Simulation summary

Crystal, Space group, System, Functional, Theoretical VBM–CBM gap [eV], observed
Ga₃AlO₆, R3, "biaxially strained by +3% in the (0001) plane, cell otherwise fixed", PBE0@PBE, 4.63, "Al0.5Ga1.5O3 (alloy, monoclinic beta, C2/m): band gap = 5.15 eV (film, XPS energy loss onset)"
2H-tungsten(IV) selenide, P6₃/mmc, under 6 GPa pressure, HSE06@PBE, 0.96, "WSe2 (layer-type, P63/mmc) at ambient pressure: band gap = 1.2 eV"
TiGeSiO₆, P2, "uniaxial ε_[001] = -3.6%, ε_⊥ = 0", PBE0, 6.94, -
AlB₃N₄, Pm, -2% axial strain in the [100] direction, HSE06@PBE, 4.18, -
Zr₄AlCd, P6̄m2, -, DFT (PBEsol), 0.00, -
Pd₃Ag₃Sn₂, Pmm2, -, DFT-LDA, 0.00, -
LiSb3O8, P21/c, at 3 GPa, r2SCANh, 2.74, -
In₅AlN₆, P3m1, -, RPBE+D3, 0.00, -
GeSnSe₄, -, "two-dimensional structure, under an in-plane biaxial strain of +1.6%", HSE06 hybrid DFT, 1.02, -
B20 cobalt monosilicide, -, "biaxially strained by +2.4% in the (111) plane, cell otherwise fixed", DFT (PBE), 0.00, -
Ge3N4, I-43d, -, GLLB-SC, 2.72, -
Ge₅SSeTe₃, Cm, "uniaxial ε_[010] = +3%, ε_⊥ = 0", DFT (PBE), 0.52, -
WMoC₂, Pmm2, shear strain of +3.38% between the [100] and [010] directions, DFT (PBEsol), 0.00, "unstrained WMoC2 (hexagonal, P-6m2): band gap = 0 eV (a metal, no gap)"
ScNi3, Pm-3m, on the lattice of ScPt3, DFT (PBEsol), 0.00, -
WMoS₄, -, "two-dimensional structure, under an in-plane biaxial strain of +2%", DFT-LDA, 1.51, -
diphosphorus pentaselenide (P₂Se₅), Fdd2, "biaxially strained by +2.4% in the (100) plane, cell otherwise fixed", HSE06 hybrid DFT, 1.31, -